Computed values

[r2SCAN] HfSnO4 (space group P4/mmm), at 8 GPa: volume change = -2.938 %
[PBEsol] Ga5As2Sb3 (space group R3m), -2% biaxial strain in the (0001) plane: ε_zz (z normal to the (0001) plane) = 0.990 %
[PBE] vanadium manganese arsenide VMnAs (space group P4/nmm), (100)-plane biaxial strain: +0.75% (remark: doubtful: the cells may differ in a second way, such as a distortion that only some of them made, so their differences needn't come from the stated change): magnetic moment per atom = 0.76 Bohr magnetons per atom
[PET-OMat-S (machine-learned potential)] InGaAl4N6 (space group P3m1): mean atomic volume = 11.7 Å^3/atom
[SevenNet-l3i5 (machine-learned potential)] BaCaSn2O6 (space group P4/mmm): lowest Γ-point phonon frequency excluding acoustic modes (imaginary reported as negative) = -127.2 cm⁻¹
[PBE] ordered In0.5Ga0.5As (space group R3m), (0001)-plane biaxial strain: -1.5%: ε_zz (z normal to the (0001) plane) = 0.748 %
[r2SCAN] yttrium vanadium fluoride YV2F11 (space group I4/mcm): magnetic moment per atom = 0.14 Bohr magnetons per atom
[PBE] Sr2ZrTiO6 (space group Pmm2): mean atomic volume = 13.6 Å^3/atom
[r2SCAN] NaAlSi (space group P4/nmm), +1% biaxial strain in the (110) plane: mean atomic volume = 20.9 Å^3/atom [observed: unstrained NaAlSi (P4/nmm): volume = 21.03 Å³/atom (diffraction)]
[PBE] thallium chromium manganese chloride Tl2CrMnCl6 (space group P4/mmm), -1% [100] uniaxial strain: electronic DOS in a window of about ±0.2 eV centered on the Fermi energy = 0.094 states/eV per atom, spin polarization near the Fermi level = 95.46 %, maximum local spin moment = 4.338 Bohr magnetons, ΔE vs. the undeformed cell = 0.556 meV per atom, stress along the uniaxial loading direction (positive for tension) = -0.542 GPa
[PBEsol] intermetallic MnFePtNi (space group P4mm), (110)-plane biaxial strain: -1.6%: electronic DOS in a window of about ±0.2 eV centered on the Fermi energy = 0.804 states/eV per atom, average Fermi velocity = 3.313 10⁵ m/s, spin polarization near the Fermi level = -36.43 %, maximum local spin moment = 3.385 Bohr magnetons, ΔE vs. the undeformed cell = 5.882 meV per atom, half-trace of the in-plane stress tensor (compression negative) = -4.677 GPa
[r²SCAN+rVV10] copper oxide CuO (space group Cmce), (001)-plane biaxial strain: +1.2%: mean atomic volume = 10.1 Å^3/atom [observed: unstrained CuO (C2/c): volume = 9.85 Å³/atom (diffraction)]
[MACE-MPA-0 (machine-learned potential)] intermetallic WNbIrPt (space group Pmm2): shear modulus (VRH average) = 126.6 GPa, E_VRH = 334.4 GPa, Poisson's ratio (Hill) = 0.321, v_L (polycrystal) = 5.220 km/s, transverse acoustic velocity v_T in polycrystalline form = 2.682 km/s, Debye temperature Θ_D from the average sound velocity = 357.4 K
[vdW-DF] Hf2TaS3Te3 (space group Cm): mean atomic volume = 27.6 Å^3/atom
[PBE] B2 RuGa (space group Pm-3m): mean atomic volume = 13.9 Å^3/atom [observed: volume = 13.64 Å³/atom (diffraction)]
[PBEsol+D3] ordered Rb0.5Li0.5Te0.25Se0.75 (space group P3m1), pressure: 0.5 GPa: calculated minimum direct energy gap = 0.583 eV
[PBEsol] Sc4GeO8 (space group C2/m): effective mass of electrons = 0.82 m0
[PBE] silver rhenium sulfide AgReS4 (space group I41/amd): mean atomic volume = 26.7 Å^3/atom
[PBE] intermetallic NiAg3 (space group Pm-3m) (remark: doubtful): electronic DOS in a window of about ±0.2 eV centered on the Fermi energy = 0.507 states/eV per atom
[PBE+D3(BJ)] NaSbTe2 (space group P4/mmm): mean atomic volume = 29.2 Å^3/atom
[r2SCAN] strontium manganese arsenide SrMn2As2 (space group P-3m1), treated as non-magnetic: calculated band-gap energy = 0.00 eV
[PET-OMAD-S (machine-learned potential)] Cd4BeZnSe2Te4 (space group P3m1) (remark: without LO-TO splitting): top zone-centre optical mode = 529 cm⁻¹
[PBE] ordered Sn0.125Ge0.125Si0.75 (space group R3m), (0001)-plane biaxial strain: +1.2%: lowest Γ-point phonon frequency excluding acoustic modes (imaginary reported as negative) = 89.90 cm⁻¹
[PBEsol] Ga2SeS, sheet (remark: doubtful): electron affinity χ = 3.94 eV